With r²SCAN, we obtain for HfMoC$_2$ [R3m, #160] a density of 10.86 g/cm³, an energy above competing phases of 103 meV/atom, a cohesive energy of 7.33 eV/atom and a states at Fermi level of 0.02 per eV per atom. With r²SCAN+U, we obtain for NiPd$_2$F$_6$ [P2$_1$/c, #14] a formation energy of -1.71 eV per atom. With HSE, we obtain for SrV3NSe4 [Pmmn] a theoretical band gap of 0.70 eV. With r²SCAN, we obtain for (CO$_2$)$_3$(Cl$_2$) [R$\bar{3}$c, #167] a formation energy of -1.10 eV per atom. Calculations on Gd$_2$Ni$_2$O$_5$ [P$\bar{1}$, #2] with r²SCAN+U yield a magnetisation of 0.00 T and a lead of parallel spins over the best other order of -48 meV per magnetic atom. Calculations on CoO$_2$ [Pbcn, #60] with r²SCAN+U yield a density of 5.98 g/cm³ and a states at Fermi level of 0.113 per eV per atom. Calculations on Cu2MnTe2 [P-3m1] with r²SCAN yield a formation energy of -0.18 eV per atom. Calculations on ZnFe$_2$S$_4$ [Ama2, #40] with HSE yield a theoretical least direct gap of 1.69 eV, a density of 3.36 g/cm³ and an energy above competing phases of 92 meV/atom. With r²SCAN, we obtain for Th4FeCoC4H2 [Pmmm] a volume of 15.0 Å³ per atom. Calculations on SrLa$_2$Cu$_3$O$_7$ [Pbam, #55] with r²SCAN+U yield a bulk modulus of 126 GPa. With r²SCAN, we obtain for AuGeNbO$_5$ [P3, #143] a formation energy of -1.78 eV per atom. Calculations on the (120) surface plane of V$_4$Pd [I4/m, #87] with r²SCAN+rVV10 yield a surface energy of 2.94 J/m². Calculations on CsOs3W2O14 [R-3m] with r²SCAN+U yield a density of 5.97 g/cm³, an energy above competing phases of 117 meV/atom and a states at Fermi level of 0.19 per eV per atom. Calculations on CoAgSnGe2 [Pmmn] with r²SCAN yield a density of 8.06 g/cm³, a cohesive energy of 3.65 eV/atom and a states at Fermi level of 0.384 per eV per atom. With derived from diffusion Monte Carlo on cohesion (with LDA's fixed nodes) and from the RPA on formation and cohesion (on r²SCAN's orbitals), we obtain for 3C-SiC [F-43m] a shortfall of the RPA's cohesive energy of 0.34 eV per atom. With r²SCAN, we obtain for CoZn [C222$_1$, #20] a bulk modulus of 146 GPa. Calculations on Ca$_8$Ti$_5$Re$_3$O$_{24}$ [P$\bar{1}$, #2] with r²SCAN+U yield a gain of the lowest order found, collinear or not, over the try's own of 7.4 meV per magnetic atom, a gain of a non-collinear order with the crystal held of 7.5 meV per magnetic atom, a gain of a non-collinear order over the lowest collinear one of 7.4 meV per magnetic atom, a gain of a non-coplanar order over the lowest flat or collinear one of 0.0 meV per magnetic atom and a lead of the lowest order, collinear or not, over parallel spins of 72 meV per magnetic atom. In the lab, SiO2 (P213) shows a volume of 15.29 Å³/atom (diffraction). With r²SCAN0, we obtain for SiO$_2$ [P2$_1$3, #198] a volume of 15.0 Å³ per atom. With r²SCAN+U+rVV10, we obtain for Bi$_2$CoO$_5$ [Pmc2$_1$, #26] a theoretical least direct gap of 0.84 eV. With r²SCAN+U, we obtain for Na$_2$FeIrO$_6$ [P2$_1$/c, #14] (remark: the magnetic order is undecided) a net magnetic moment of 0.00 μB per atom. Calculations on ThN [P-6m2] with r²SCAN yield a net magnetic moment of 0.19 μB per atom. Calculations on Fe$_3$CoRh$_2$ [P$\bar{3}$m1, #164] with r²SCAN+rVV10 yield a density of 9.43 g/cm³, an energy above competing phases of 26 meV/atom, a cohesive energy of 5.43 eV/atom and a states at Fermi level of 0.73 per eV per atom. With r²SCAN+rVV10, we obtain for Y8CoRhPd6Sb8 [F-43m] a volume of 23.2 Å³ per atom. With r²SCAN, we obtain for PdHfO$_4$ [P$\bar{3}$m1, #164] a density of 7.77 g/cm³, an energy above competing phases of 173 meV/atom and a cohesive energy of 5.59 eV/atom. Calculations on MgNiGe3As4 [P3m1] with r²SCAN+rVV10 (remark: the magnetic order is undecided) yield a net magnetic moment of 0.01 μB per atom. Calculations on Li$_4$SnTe$_4$ [Aea2, #41] with HSE yield a theoretical band gap of 1.98 eV. Calculations on Hf12C7N4 [P3m1] with r²SCAN yield a formation energy of -1.38 eV per atom. With r²SCAN, we obtain for the (001) surface plane of Li$_3$AlF$_6$ [C2/m, #12] (remark: perhaps lowered by a distortion) a surface energy of 0.35 J/m². With r²SCAN+rVV10, we obtain for the (10$\bar{1}$2) surface plane of Sc$_2$CrCo$_3$ [P6$_3$/mmc, #194] a surface energy of 2.11 J/m². Calculations on LiCr$_3$N$_4$ [P6$_3$/mmc, #194] with r²SCAN yield a theoretical band gap of 0.00 eV. Calculations on the (331) surface plane of full-Heusler Co$_2$FeIn with r²SCAN yield a surface energy of 1.80 J/m². Calculations on the (001) surface plane of Sr$_2$Ca$_2$NiMnNb$_2$O$_{12}$ [Cc, #9] with r²SCAN (remark: may be polar) yield a surface energy of 1.28 J/m².